DFT results

Crystal & Space group & Case & Method & Remark & Result & lab value \\
\hline
barium copper indium silicide (BaCuInSi$_2$) & I-4m2 & - & PET-OMat-S (machine-learned potential) & - & E$_{form}$ -0.19 eV/atom & - \\
Al$_2$CO & P-4m2 & - & r²SCAN & without LO-TO splitting & highest phonon wavenumber at q = 0 (without LO–TO splitting) 817 cm-1 & - \\
TeO2 & Fdd2 & - & r²SCAN+rVV10 & - & V/N 15.3 Å3/atom & TeO2 (P41212): volume = 14.70 Å³/atom (diffraction) \\
K$_2$FeGeTe$_4$ & I-42m & uniaxial [001] strain of -0.5% & r²SCAN & - & max. atomic spin moment m$_s$ 3.508 μ_B; strain energy per atom 0.145 meV per atom; σ (uniaxial, tension positive) -0.285 GPa & - \\
In$_7$N$_2$P$_4$As & R3m & uniaxial [11-20] strain of -1.5% & r²SCAN+D4 & - & strain energy per atom 1.393 meV per atom; σ (uniaxial, tension positive) -1.359 GPa & - \\
LuCo$_2$BGe & I4mm & - & r²SCAN-L & - & electronic density of states near the Fermi level (within about 0.2 eV) 0.419 states/eV per atom & - \\
TaSiP$_2$ & Amm2 & - & rVV10 & - & V/N 16.3 Å3/atom & - \\
MgZn$_3$S$_2$Se$_2$ & R3m & uniaxial [0001] strain of +0.5% & r²SCAN & - & V/N 22.0 Å3/atom & - \\
SiGe$_4$C & I-4m2 & pressure: 3 GPa & GGA-PBEsol & - & V/N 17.8 Å3/atom & - \\
intermetallic Ni$_3$FeAl$_4$ & P4/mmm & - & MS-B86bl & - & electronic density of states near the Fermi level (within about 0.2 eV) 0.524 states/eV per atom & - \\
ordered Sn$_{0.5}$Ge$_{0.5}$As & I-42d & - & LDA & - & E$_{form}$ 0.15 eV/atom & - \\
Al3GaP2As2 & Amm2 & -1.6% uniaxial strain along [100] & r²SCAN+D3(BJ) & without LO-TO splitting & highest phonon wavenumber at q = 0 (without LO–TO splitting) 433 cm-1 & - \\
LiSc2TaO6 & R3 & +2.25% biaxial strain in the (0001) plane & AM05 & - & theoretical bandgap 4.19 eV & - \\
gallium aluminum nitride (GaAl$_2$N$_3$) & P6$_3$mc & - & PET-OMat-S (machine-learned potential) & - & V/N 11.0 Å3/atom & - \\
BaAuGa2Al & I-4m2 & - & LDA & - & E$_{form}$ -0.52 eV/atom & - \\
intermetallic TaIr$_2$Cu & P4/mmm & - & GGA-PBEsol & - & bulk modulus K 292 GPa & - \\